Relaxed structures from a DFT study of Sr on Zr's site in HfZrO4 (Cmmm)

They can include metastable forms and reference structures, such as a clean host or a free molecule. Learned potentials proposed many of the starting structures, and made any amorphous part.

A periodic cell (Hf12O48SrZr11, charge -2), relaxed in r2SCAN with forces of up to 0.19 eV/Å left:
72
Lattice="6.855 -6.8707 0 -6.855 -6.8707 0 0 0 -9.7154" pbc="T T T"
Hf 3.431 -10.268 -9.71
Hf 3.431 -3.453 -9.712
O 0.029 -12.415 -8.098
Zr 0.005 -10.304 -8.097
O -3.413 -9.167 -8.097
O 3.439 -8.923 -8.094
O -0.022 -8.19 -8.094
Sr -3.426 -6.861 -8.096
Zr 3.428 -6.865 -8.097
O -0.017 -5.546 -8.098
O 3.423 -4.808 -8.099
O -3.434 -4.561 -8.099
Zr 0.002 -3.433 -8.095
O 0.018 -1.32 -8.096
Hf 0 -13.739 -6.462
O -1.334 -10.326 -6.475
O 1.342 -10.281 -6.475
Hf 3.431 -10.275 -6.483
Hf 0.003 -6.868 -6.46
O 2.094 -6.871 -6.471
O 4.764 -6.861 -6.47
Hf 3.433 -3.461 -6.485
O -1.337 -3.419 -6.475
O 1.343 -3.445 -6.476
O -4.89 -6.872 -6.227
O -1.962 -6.861 -6.229
Zr 0.005 -10.304 -4.855
O -3.422 -9.009 -4.863
Zr 3.429 -6.868 -4.854
O -3.428 -4.726 -4.864
Zr 0.002 -3.432 -4.856
O -0.072 -12.4 -4.838
O 3.432 -8.963 -4.827
O 0.075 -8.205 -4.838
Zr -3.425 -6.867 -4.845
O 0.082 -5.528 -4.839
O 3.427 -4.77 -4.83
O -0.078 -1.335 -4.838
Hf -3.424 -10.293 -3.238
O -1.341 -10.266 -3.239
O 1.348 -10.343 -3.239
O -4.808 -6.87 -3.237
O -2.043 -6.864 -3.238
Hf 0.006 -6.866 -3.239
O 2.091 -6.865 -3.238
O 4.768 -6.863 -3.238
Hf 6.852 -6.867 -3.238
O -1.341 -3.476 -3.239
Hf -3.424 -3.442 -3.238
O 1.348 -3.39 -3.239
O 3.431 -8.962 -1.653
O -0.069 -12.4 -1.637
Zr 0.004 -10.301 -1.623
O -3.421 -9.008 -1.618
O 0.078 -8.205 -1.642
Zr -3.426 -6.863 -1.629
Zr 3.43 -6.865 -1.624
O 0.08 -5.529 -1.636
O 3.428 -4.772 -1.647
O -3.428 -4.726 -1.611
Zr 0.002 -3.432 -1.622
O -0.079 -1.335 -1.638
O -4.889 -6.883 -0.245
O -1.961 -6.873 -0.248
Hf 0.001 -13.739 -0.017
O -1.335 -10.323 -0.003
O 1.342 -10.275 -0.003
Hf 0.002 -6.869 -0.016
O 2.094 -6.874 -0.006
O 4.763 -6.863 -0.007
O -1.336 -3.415 -0.002
O 1.341 -3.442 -0.001

A periodic cell (Hf12O48SrZr11), relaxed in r2SCAN with forces of up to 0.32 eV/Å left:
72
Lattice="6.855 -6.8707 0 -6.855 -6.8707 0 0 0 -9.7154" pbc="T T T"
O -1.412 -10.264 -9.7
O 1.302 -10.225 -9.703
Hf 3.384 -10.185 -9.692
O -4.716 -7.413 -9.682
O 2.153 -6.791 -9.688
Hf -0.049 -0.079 -9.695
O -4.136 -8.562 -8.925
O 0.064 -12.438 -8.123
Zr -0.027 -10.319 -8.098
O 3.433 -8.838 -8.069
O -0.013 -8.189 -8.089
Zr 3.491 -6.785 -8.068
O -0.124 -5.589 -8.063
O 3.432 -4.588 -8.098
O -3.533 -4.509 -8.11
Zr -0.032 -3.466 -8.109
O -0.053 -1.355 -8.068
Sr -3.006 -6.698 -8.024
O -1.414 -10.253 -6.492
O 1.3 -10.266 -6.473
Hf 3.387 -10.248 -6.48
Hf -6.76 -6.884 -6.457
O 2.166 -6.793 -6.463
O 4.815 -6.786 -6.465
O -1.375 -3.449 -6.473
O 1.343 -3.428 -6.499
Hf 0.085 -6.905 -6.429
O -4.786 -6.916 -6.348
Hf 3.387 -3.593 -6.302
O -1.872 -6.961 -6.07
O -3.466 -9.028 -4.872
O -3.468 -4.738 -4.883
Zr -0.04 -3.446 -4.858
O -0.003 -12.413 -4.846
Zr -0.021 -10.311 -4.845
O 3.424 -8.979 -4.796
O 0.162 -8.23 -4.811
Zr -3.453 -6.867 -4.849
Zr 3.514 -6.942 -4.835
O 0.12 -5.533 -4.837
O 3.425 -4.798 -4.808
O -0.046 -1.329 -4.823
O 2.139 -6.845 -3.252
O -1.39 -3.521 -3.252
O 1.316 -10.368 -3.227
Hf -3.467 -10.263 -3.22
O -1.366 -10.312 -3.226
Hf -6.813 -6.866 -3.217
O -4.769 -6.875 -3.204
O -2.03 -6.88 -3.218
Hf 0.051 -6.875 -3.241
O 4.81 -6.808 -3.201
Hf -3.472 -3.501 -3.223
O 1.315 -3.401 -3.24
O -3.422 -8.985 -1.695
O 3.417 -8.953 -1.677
Zr -3.323 -6.86 -1.66
O 0.086 -5.558 -1.656
O 3.394 -4.745 -1.651
Zr -0.025 -10.301 -1.608
O 0.149 -8.22 -1.641
Zr 3.418 -6.88 -1.638
Zr -0.052 -3.476 -1.633
O -0.053 -1.349 -1.63
O 0.119 -12.446 -1.526
O -3.506 -4.749 -1.539
O -1.879 -6.894 -0.314
Hf 3.345 -3.461 -0.105
Hf 0.082 -6.883 -0.019
O 4.802 -6.838 -0.008
O 1.259 -3.64 -0.032
O -1.389 -3.404 -0.002

A periodic cell (Hf12O48SrZr11, charge +2), relaxed in r2SCAN with forces of up to 0.44 eV/Å left:
72
Lattice="6.855 -6.8707 0 -6.855 -6.8707 0 0 0 -9.7154" pbc="T T T"
Hf 0.148 -6.865 -9.709
Hf 6.705 -6.865 -9.71
O 3.428 -8.932 -8.151
O 0.071 -12.431 -8.121
Zr 0 -10.303 -8.109
O -3.43 -9.179 -8.11
O -0.09 -8.173 -8.121
O -0.074 -5.561 -8.119
O 3.431 -4.837 -8.144
O -3.423 -4.599 -8.096
Zr 0.004 -3.433 -8.11
O 0.092 -1.302 -8.121
Zr 3.428 -6.886 -8.048
Sr -3.408 -6.912 -7.756
O -1.337 -10.341 -6.488
O 1.341 -10.266 -6.492
Hf 3.43 -10.253 -6.516
Hf 0.053 -6.866 -6.457
O 2.114 -6.875 -6.472
O 4.745 -6.874 -6.474
Hf 6.806 -6.866 -6.458
O 1.343 -3.478 -6.491
Hf 3.43 -3.509 -6.517
O -1.335 -3.398 -6.49
O -4.986 -6.839 -6.112
O -1.859 -6.847 -6.095
Zr 0.002 -10.303 -4.866
O -3.427 -9.008 -4.902
O 3.43 -8.948 -4.857
Zr -3.428 -6.861 -4.906
O -3.425 -4.727 -4.891
Zr 0.005 -3.434 -4.866
O -0.125 -12.402 -4.822
O 0.12 -8.205 -4.827
Zr 3.429 -6.874 -4.845
O 0.131 -5.532 -4.821
O 3.429 -4.796 -4.848
O -0.111 -1.334 -4.829
Hf 3.429 -10.274 -3.271
O -4.855 -6.868 -3.333
O -2.001 -6.867 -3.327
Hf 3.428 -3.463 -3.273
O -1.346 -10.288 -3.239
O 1.347 -10.315 -3.242
Hf 0.045 -6.87 -3.241
O 2.092 -6.88 -3.209
O 4.765 -6.881 -3.21
Hf 6.811 -6.871 -3.243
O -1.344 -3.441 -3.24
O 1.348 -3.417 -3.241
Zr -3.432 -6.899 -1.977
O -3.429 -8.99 -1.674
O -3.424 -4.76 -1.702
O 3.431 -4.789 -1.658
O 0.06 -12.431 -1.58
Zr 0.002 -10.304 -1.625
O 3.429 -8.966 -1.641
O -0.066 -8.178 -1.575
Zr 3.426 -6.879 -1.643
O -0.057 -5.559 -1.58
Zr 0.003 -3.432 -1.625
O 0.07 -1.306 -1.575
O -4.172 -6.787 -0.112
O -2.661 -6.804 -0.121
O -1.341 -10.359 -0.017
O 1.347 -10.262 -0.016
O 2.078 -6.874 0
O 4.777 -6.876 -0.001
Hf -3.424 -3.465 -0.016
O 1.347 -3.491 -0.018
Hf 3.431 -3.451 -0.015
O -1.341 -3.388 -0.014

A periodic cell (Hf12O48SrZr11, charge +1, atomic moments summing to 0.9 μB), relaxed in r2SCAN with forces of up to 0.76 eV/Å left:
72
Lattice="6.855 -6.8707 0 -6.855 -6.8707 0 0 0 -9.7154" pbc="T T T"
O -1.382 -10.245 -9.694
O 1.325 -10.221 -9.697
Hf 3.402 -10.22 -9.681
Hf 6.723 -6.887 -9.683
O 2.141 -6.803 -9.69
O -4.393 -8.603 -8.98
O 0.078 -12.417 -8.118
Zr 0.006 -10.291 -8.082
O 3.44 -8.86 -8.065
O -0.004 -8.168 -8.072
Zr 3.448 -6.811 -8.056
O -0.094 -5.558 -8.078
O 3.44 -4.593 -8.111
O -3.494 -4.548 -8.098
Zr -0.062 -3.434 -8.072
O -0.095 -1.324 -8.074
Sr -3.054 -6.756 -8.034
O 1.317 -10.266 -6.461
Hf 3.395 -10.271 -6.471
O -1.404 -10.25 -6.495
Hf -6.778 -6.867 -6.451
O 4.806 -6.765 -6.472
O -1.359 -3.439 -6.455
O 1.362 -3.406 -6.505
O -4.798 -6.936 -6.359
Hf 0.079 -6.866 -6.418
O 2.166 -6.778 -6.444
Hf 3.404 -3.641 -6.299
O -1.883 -6.928 -6.102
O -3.445 -9.044 -4.892
Zr -3.458 -6.878 -4.878
O -3.464 -4.752 -4.872
O -0.001 -12.4 -4.83
Zr -0.018 -10.285 -4.841
O 3.44 -8.994 -4.799
O 0.159 -8.205 -4.81
Zr 3.541 -6.96 -4.829
O 0.129 -5.507 -4.825
O 3.446 -4.812 -4.779
Zr -0.005 -3.42 -4.848
O -0.051 -1.309 -4.82
O 2.147 -6.852 -3.261
O 1.334 -10.358 -3.231
O -1.349 -10.29 -3.218
Hf -3.446 -10.248 -3.236
O -4.75 -6.899 -3.204
O -2.014 -6.883 -3.242
Hf 0.077 -6.853 -3.242
Hf -6.805 -6.847 -3.21
O 4.82 -6.846 -3.182
Hf -3.46 -3.508 -3.224
O -1.372 -3.503 -3.246
O 1.333 -3.377 -3.226
O -3.389 -9.006 -1.669
O 3.429 -8.979 -1.659
Zr -3.27 -6.872 -1.701
O 3.422 -4.772 -1.677
Zr 0.015 -10.276 -1.615
O 0.168 -8.198 -1.644
Zr 3.396 -6.923 -1.645
O 0.1 -5.525 -1.628
Zr -0.062 -3.443 -1.645
O -0.025 -1.332 -1.587
O 0.112 -12.425 -1.531
O -3.487 -4.777 -1.539
O -1.896 -6.952 -0.292
Hf 3.436 -3.542 -0.154
O -4.774 -7.469 -0.017
Hf 0.073 -6.873 -0.01
O 4.758 -6.804 -0.006
O 1.326 -3.586 -0.017
O -1.364 -3.401 -0.001

A periodic cell (Hf24O96SrZr23, charge -2), relaxed in r2SCAN:
144
Lattice="-13.71 0 0 -6.855 -6.8707 9.7154 -6.855 6.8707 9.7154" pbc="T T T"
O -4.759 0 -0.001
O -2.095 0.001 -0.001
Sr -10.282 0.001 1.619
Zr -3.427 0 1.619
O -15.806 0.001 3.239
O -4.759 0.001 3.238
Hf -13.704 0 3.256
Hf -6.861 0.001 3.256
O -11.742 -0.001 3.511
O -8.823 0.002 3.511
Zr -13.72 -3.429 4.86
Zr -6.845 -3.429 4.86
O -10.282 -2.139 4.867
O -3.427 -2.113 4.853
O -13.784 -1.335 4.886
O -6.781 -1.335 4.885
Zr -10.282 0 4.881
Zr -3.427 0 4.856
O -13.783 1.336 4.885
O -6.781 1.336 4.886
O -10.283 2.14 4.866
O -3.427 2.114 4.852
Zr -13.72 3.43 4.86
Zr -6.844 3.43 4.86
O -15.055 -3.457 6.484
O -5.509 -3.456 6.484
Hf -17.137 -3.438 6.484
O -12.364 -3.414 6.47
Hf -10.282 -3.431 6.469
O -8.2 -3.414 6.47
O -15.795 0.001 6.482
Hf -13.713 0.001 6.483
O -11.647 0 6.546
O -8.918 0 6.546
Hf -6.851 0.001 6.483
O -4.77 0 6.482
Hf -17.137 3.439 6.484
O -12.364 3.414 6.47
Hf -10.282 3.432 6.47
O -8.2 3.414 6.469
O -15.055 3.457 6.484
O -5.509 3.457 6.485
O -13.637 -5.535 8.068
O -6.927 -5.535 8.069
O -10.282 -4.757 8.101
O -17.137 -4.731 8.088
Zr -13.699 -3.441 8.094
Zr -6.864 -3.441 8.094
O -17.137 -2.093 8.064
O -10.282 -2.116 8.109
O -13.718 -1.325 8.105
O -6.846 -1.325 8.105
Zr -17.137 0.001 8.089
Zr -10.282 0.001 8.108
O -13.718 1.326 8.105
O -6.846 1.326 8.105
O -17.137 2.094 8.064
O -10.282 2.117 8.109
Zr -13.7 3.442 8.094
Zr -6.865 3.442 8.094
O -17.137 4.731 8.087
O -10.282 4.758 8.101
O -13.636 5.535 8.068
O -6.929 5.535 8.068
O -19.226 -3.417 9.7
Hf -17.137 -3.409 9.722
O -15.048 -3.418 9.7
O -12.363 -3.438 9.728
Hf -10.282 -3.438 9.715
O -8.2 -3.438 9.728
Hf -20.558 0 9.716
O -18.486 0 9.709
O -15.788 0 9.709
Hf -13.717 0 9.715
O -11.636 0 9.732
O -8.929 0 9.732
O -19.226 3.42 9.701
Hf -17.137 3.414 9.721
O -15.048 3.419 9.7
O -12.364 3.439 9.729
Hf -10.282 3.44 9.715
O -8.201 3.438 9.728
O -20.529 -5.552 11.334
O -13.744 -5.552 11.334
O -10.282 -4.757 11.334
O -17.139 -4.565 11.334
Zr -20.544 -3.441 11.335
Zr -13.729 -3.441 11.335
O -17.136 -2.055 11.335
O -10.282 -2.113 11.335
O -20.554 -1.325 11.335
O -13.72 -1.325 11.335
Zr -17.137 0.001 11.335
Zr -10.282 0 11.334
O -20.554 1.326 11.335
O -13.72 1.326 11.334
O -17.138 2.057 11.335
O -10.282 2.114 11.334
Zr -20.545 3.442 11.335
Zr -13.73 3.441 11.335
O -17.135 4.567 11.335
O -10.282 4.758 11.335
O -20.531 5.552 11.335
O -13.745 5.552 11.335
O -21.911 -3.438 12.941
Hf -17.137 -3.411 12.948
O -12.363 -3.438 12.941
O -22.639 0.001 12.937
O -11.635 0.001 12.937
O -21.911 3.438 12.941
Hf -17.137 3.412 12.948
O -12.364 3.438 12.941
O -19.226 -3.417 12.969
O -15.048 -3.418 12.969
Hf -10.282 -3.439 12.954
Hf -20.558 0 12.954
O -18.486 0.001 12.96
O -15.788 0.001 12.96
Hf -13.716 0.001 12.954
O -19.226 3.419 12.969
O -15.048 3.418 12.969
Hf -10.282 3.439 12.954
O -17.137 -2.093 14.605
O -10.282 -2.116 14.56
O -20.557 -1.325 14.564
O -13.718 -1.325 14.564
Zr -17.137 0.001 14.58
Zr -10.282 0 14.561
O -20.556 1.326 14.564
O -13.718 1.326 14.564
O -17.137 2.094 14.605
O -10.282 2.117 14.56
O -22.628 0.001 16.123
O -11.646 0.001 16.123
Hf -20.561 0 16.186
O -18.48 0.001 16.187
O -15.795 0.001 16.188
Hf -13.713 0 16.186
Zr -23.992 0.001 17.788
Zr -17.137 0.001 17.813
O -25.452 -0.003 19.158
O -22.533 -0.001 19.158
Hf -20.571 0 19.413
Hf -13.704 0 19.413

A periodic cell (Hf24O96SrZr23), relaxed in r2SCAN with forces of up to 0.12 eV/Å left:
144
Lattice="-13.71 0 0 -6.855 -6.8707 9.7154 -6.855 6.8707 9.7154" pbc="T T T"
O -4.695 0.001 0.021
Zr -3.346 -0.022 1.649
Sr -9.84 0.157 1.676
O -15.738 -0.009 3.25
Hf -13.599 -0.02 3.248
O -4.7 -0.019 3.225
Hf -6.772 -0.016 3.281
O -11.62 -0.067 3.383
O -8.726 -0.089 3.657
O -10.301 2.138 4.833
O -3.418 2.092 4.808
Zr -6.843 3.415 4.846
Zr -13.729 -3.427 4.858
Zr -6.839 -3.429 4.863
O -10.296 -2.158 4.902
O -17.121 -2.134 4.867
O -6.694 -1.357 4.9
O -13.729 -1.333 4.888
Zr -17.087 -0.022 4.859
Zr -10.294 0.008 4.89
O -13.692 1.321 4.862
O -6.736 1.326 4.886
Zr -13.711 3.423 4.855
Hf -17.151 3.431 6.397
O -8.221 3.392 6.434
Hf -17.137 -3.468 6.484
O -15.052 -3.479 6.49
O -5.502 -3.477 6.474
O -12.352 -3.415 6.472
O -8.189 -3.444 6.495
O -15.768 0.022 6.485
Hf -13.691 0.011 6.487
Hf -6.836 -0.018 6.482
O -4.738 0.014 6.478
O -15.058 3.437 6.46
O -12.37 3.412 6.479
Hf -10.298 3.401 6.474
O -5.522 3.444 6.469
Hf -10.276 -3.391 6.569
O -11.625 -0.005 6.554
O -8.906 -0.029 6.552
O -17.125 -2.082 8.042
O -17.149 2.122 8.023
O -17.12 4.748 7.95
O -13.573 -5.532 8.061
O -17.192 -4.76 8.143
O -10.269 -4.766 8.119
Zr -6.828 -3.455 8.105
Zr -13.684 -3.437 8.096
O -13.711 -1.318 8.11
O -6.803 -1.347 8.109
Zr -17.128 -0.003 8.076
Zr -10.256 0.016 8.115
O -13.713 1.34 8.11
O -6.874 1.292 8.088
O -10.279 2.117 8.112
Zr -6.908 3.395 8.068
Zr -13.729 3.454 8.086
O -10.276 4.754 8.088
O -13.572 5.541 8.051
O -6.876 5.514 8.068
O -6.7 -5.598 8.158
O -10.277 -2.112 8.152
O -19.284 3.24 9.639
Hf -17.204 3.422 9.556
O -12.357 -3.459 9.74
Hf -10.27 -3.457 9.747
O -8.183 -3.476 9.718
O -19.211 -3.362 9.707
O -15.053 -3.421 9.693
Hf -17.136 -3.328 9.726
Hf -20.542 -0.014 9.715
Hf -13.699 0.009 9.717
O -11.624 0.01 9.736
O -8.909 -0.003 9.733
O -18.461 0.068 9.716
O -15.786 0.078 9.713
O -12.39 3.446 9.726
Hf -10.3 3.443 9.721
O -8.22 3.445 9.724
O -15.112 3.516 9.714
O -18.405 6.339 9.719
O -8.887 6.839 9.701
Hf -6.882 6.786 9.727
O -17.833 5.194 10.467
O -20.455 -5.586 11.298
O -13.814 -5.574 11.345
O -10.252 -4.782 11.331
O -17.206 -4.512 11.317
Zr -20.532 -3.459 11.332
Zr -13.732 -3.436 11.33
O -10.268 -2.117 11.33
O -17.111 -1.959 11.342
O -20.528 -1.335 11.335
O -13.727 -1.318 11.336
Zr -10.261 0.003 11.321
Zr -17.122 0.109 11.326
O -20.554 1.306 11.344
O -13.728 1.341 11.337
O -10.283 2.112 11.331
O -17.135 2.322 11.329
Zr -20.548 3.405 11.31
Zr -13.744 3.447 11.326
O -10.274 4.751 11.341
O -20.578 5.511 11.347
O -13.75 5.567 11.331
O -21.898 -3.458 12.932
O -12.363 -3.455 12.922
Hf -10.273 -3.454 12.927
Hf -17.148 -3.369 12.938
O -22.62 0 12.938
O -11.62 0.009 12.93
O -21.904 3.408 12.942
O -12.379 3.43 12.935
O -19.22 -3.391 12.966
O -15.06 -3.426 12.958
Hf -20.538 -0.014 12.952
Hf -13.694 0.005 12.953
O -18.446 0.087 12.964
O -15.776 0.093 12.95
Hf -10.281 3.427 12.953
O -19.195 3.468 12.952
O -15.108 3.518 12.953
Hf -17.159 3.291 13.165
O -10.278 -2.117 14.519
Zr -10.273 -0.003 14.53
O -17.129 -2.091 14.61
O -20.523 -1.325 14.567
O -13.708 -1.322 14.564
Zr -17.083 -0.058 14.583
O -20.525 1.33 14.558
O -13.702 1.326 14.571
O -10.277 2.104 14.562
O -17.121 2.083 14.666
O -22.597 0.007 16.128
O -11.601 -0.005 16.132
Hf -20.504 0.011 16.175
O -18.432 0.004 16.175
O -15.749 0.026 16.208
Hf -13.658 -0.013 16.192
Zr -23.88 -0.008 17.727
Zr -17.123 -0.014 17.803
O -22.439 -0.013 19.064
Hf -20.471 -0.001 19.399

A periodic cell (Hf12O48SrZr11), relaxed in HSE06 with forces of up to 0.32 eV/Å left:
72
Lattice="6.855 -6.8707 0 -6.855 -6.8707 0 0 0 -9.7154" pbc="T T T"
O -1.402 -10.259 -9.702
O 1.286 -10.227 -9.702
Hf 3.382 -10.191 -9.692
O -4.699 -7.413 -9.668
O 2.168 -6.8 -9.69
Hf -0.057 -0.077 -9.693
O -4.143 -8.535 -8.923
O 0.06 -12.433 -8.121
Zr -0.03 -10.32 -8.097
O 3.433 -8.835 -8.071
O -0.026 -8.196 -8.089
Zr 3.492 -6.797 -8.067
O -0.126 -5.581 -8.069
O 3.433 -4.596 -8.104
O -3.536 -4.51 -8.105
Zr -0.041 -3.465 -8.109
O -0.064 -1.361 -8.068
Sr -3.003 -6.701 -8.032
O 1.285 -10.27 -6.472
O -1.407 -10.248 -6.492
Hf 3.385 -10.246 -6.477
Hf -6.758 -6.883 -6.454
O 2.175 -6.795 -6.469
O 4.799 -6.788 -6.463
O -1.363 -3.453 -6.469
O 1.331 -3.424 -6.503
Hf 0.081 -6.901 -6.429
O -4.778 -6.912 -6.332
Hf 3.383 -3.597 -6.309
O -1.882 -6.952 -6.062
O -3.466 -9.025 -4.875
O -3.468 -4.741 -4.879
Zr -0.038 -3.445 -4.856
O -0.008 -12.405 -4.842
Zr -0.02 -10.31 -4.844
O 3.427 -8.969 -4.798
O 0.168 -8.235 -4.811
Zr -3.453 -6.868 -4.849
Zr 3.51 -6.943 -4.837
O 0.128 -5.525 -4.835
O 3.426 -4.803 -4.819
O -0.049 -1.336 -4.822
O 1.305 -10.368 -3.228
O -1.354 -10.31 -3.227
Hf -6.81 -6.867 -3.214
O -4.755 -6.876 -3.201
O -2.041 -6.876 -3.215
Hf 0.05 -6.873 -3.241
O 2.154 -6.847 -3.248
O 4.798 -6.817 -3.205
Hf -3.471 -3.5 -3.22
O -1.376 -3.518 -3.249
O 1.305 -3.403 -3.241
Hf 3.39 -3.397 -3.227
O -3.415 -8.985 -1.703
O 3.417 -8.945 -1.671
Zr -3.312 -6.868 -1.664
O 0.095 -5.55 -1.656
Zr -0.023 -10.303 -1.608
O 0.152 -8.228 -1.644
Zr 3.422 -6.878 -1.64
O 3.396 -4.75 -1.649
Zr -0.047 -3.476 -1.632
O -0.046 -1.356 -1.623
O 0.11 -12.439 -1.53
O -3.504 -4.762 -1.542
O -1.881 -6.892 -0.327
Hf 3.344 -3.458 -0.107
Hf 0.089 -6.885 -0.02
O 4.79 -6.837 -0.006
O 1.249 -3.626 -0.028
O -1.379 -3.409 -0.005

A periodic cell (Hf12O48SrZr11, charge -2), relaxed in HSE06 with forces of up to 0.28 eV/Å left:
72
Lattice="6.855 -6.8707 0 -6.855 -6.8707 0 0 0 -9.7154" pbc="T T T"
Hf 3.43 -10.267 -9.707
Hf 3.431 -3.456 -9.709
O 0.029 -12.41 -8.098
Zr 0.003 -10.303 -8.096
O -3.417 -9.172 -8.095
O 3.437 -8.913 -8.094
O -0.021 -8.196 -8.095
Sr -3.426 -6.867 -8.094
Zr 3.429 -6.864 -8.097
O -0.018 -5.538 -8.098
O 3.425 -4.817 -8.096
O -3.432 -4.56 -8.098
Zr 0.004 -3.431 -8.099
O 0.018 -1.324 -8.095
O -1.323 -10.326 -6.474
O 1.328 -10.28 -6.474
Hf 3.431 -10.272 -6.484
Hf -6.85 -6.868 -6.457
Hf -0.001 -6.868 -6.458
O 2.106 -6.87 -6.47
O 4.753 -6.862 -6.47
Hf 3.43 -3.462 -6.483
O -1.322 -3.417 -6.474
O 1.327 -3.447 -6.476
O -4.883 -6.871 -6.224
O -1.968 -6.862 -6.224
Zr 0.002 -10.303 -4.853
O -3.422 -9.005 -4.862
Zr -3.426 -6.869 -4.856
Zr 3.43 -6.866 -4.851
O -3.427 -4.729 -4.862
Zr 0.005 -3.432 -4.851
O -0.074 -12.391 -4.837
O 3.432 -8.953 -4.83
O 0.078 -8.212 -4.836
O 0.083 -5.521 -4.838
O 3.428 -4.781 -4.832
O -0.079 -1.343 -4.837
Hf -3.425 -10.297 -3.241
O -1.331 -10.264 -3.238
O 1.337 -10.342 -3.239
Hf -6.852 -6.867 -3.24
O -4.788 -6.868 -3.239
O -2.062 -6.863 -3.239
Hf 0.002 -6.866 -3.237
O 2.101 -6.866 -3.239
O 4.759 -6.864 -3.238
O -1.332 -3.475 -3.238
Hf -3.425 -3.437 -3.239
O 1.337 -3.39 -3.238
O -0.071 -12.392 -1.639
Zr 0.002 -10.302 -1.625
O -3.422 -9.006 -1.618
O 3.432 -8.953 -1.649
O 0.079 -8.214 -1.642
Zr -3.426 -6.865 -1.623
Zr 3.43 -6.863 -1.627
O 0.081 -5.52 -1.638
O 3.428 -4.778 -1.646
O -3.427 -4.728 -1.613
Zr 0.004 -3.432 -1.624
O -0.08 -1.343 -1.642
O -4.881 -6.878 -0.253
O -1.97 -6.87 -0.253
O -1.322 -10.325 -0.004
O 1.328 -10.278 -0.003
Hf -6.85 -6.869 -0.022
Hf -0.001 -6.869 -0.019
O 2.106 -6.873 -0.007
O 4.753 -6.865 -0.007
O -1.324 -3.414 -0.004
O 1.33 -3.445 -0.003

A periodic cell (Hf12O48SrZr11, charge -1, net moment 1 μB), relaxed in HSE06:
72
Lattice="6.855 -6.8707 0 -6.855 -6.8707 0 0 0 -9.7154" pbc="T T T"
O 1.324 -10.264 -9.712
Hf 3.425 -10.256 -9.699
O 1.324 -3.469 -9.711
Hf 3.425 -3.478 -9.699
O 0.031 -12.414 -8.118
Zr 0.001 -10.294 -8.093
O -3.462 -9.164 -8.099
O 3.429 -8.913 -8.089
O -0.02 -8.191 -8.096
Sr -3.335 -6.867 -8.111
Zr 3.367 -6.867 -8.066
O -0.02 -5.543 -8.096
O 3.428 -4.821 -8.09
O -3.463 -4.57 -8.1
Zr 0.001 -3.439 -8.093
O 0.028 -1.32 -8.117
O -1.334 -10.321 -6.478
O 1.317 -10.284 -6.466
Hf 3.417 -10.279 -6.48
Hf -6.84 -6.867 -6.461
Hf 0.009 -6.867 -6.451
O 4.762 -6.866 -6.492
Hf 3.417 -3.456 -6.48
O -1.334 -3.414 -6.478
O 1.317 -3.45 -6.466
O 2.115 -6.867 -6.437
O -4.865 -6.867 -6.28
O -1.961 -6.867 -6.225
Zr -0.017 -10.303 -4.85
O -3.428 -9 -4.861
Zr -3.447 -6.867 -4.896
Zr 3.499 -6.867 -4.851
O -3.429 -4.734 -4.861
Zr -0.017 -3.431 -4.85
O -0.066 -12.402 -4.834
O 3.438 -8.958 -4.816
O 0.084 -8.216 -4.839
O 0.084 -5.518 -4.839
O 3.438 -4.776 -4.816
O -0.066 -1.332 -4.834
O -2.022 -6.867 -3.289
Hf 0.059 -6.867 -3.254
O 2.125 -6.867 -3.264
O 1.328 -10.352 -3.24
O -1.343 -10.255 -3.22
Hf 3.416 -10.311 -3.24
Hf -6.818 -6.867 -3.227
O -4.759 -6.867 -3.246
O 4.782 -6.867 -3.208
O -1.343 -3.479 -3.22
O 1.328 -3.382 -3.24
Hf 3.416 -3.423 -3.24
Zr -3.28 -6.867 -1.738
O -0.036 -12.402 -1.602
Zr 0.007 -10.29 -1.617
O -3.468 -8.967 -1.585
O 3.422 -8.957 -1.65
O 0.095 -8.208 -1.647
Zr 3.392 -6.867 -1.645
O 0.095 -5.525 -1.647
O -3.468 -4.767 -1.584
O 3.422 -4.777 -1.649
Zr 0.007 -3.444 -1.617
O -0.035 -1.332 -1.601
O -4.897 -6.87 -0.291
O -1.948 -6.867 -0.278
O -1.331 -10.319 -0.003
Hf 0.022 -6.867 -0.018
O 2.1 -6.867 -0.008
O 4.701 -6.867 -0.002
Hf 6.684 -6.867 0
O -1.331 -3.415 -0.003
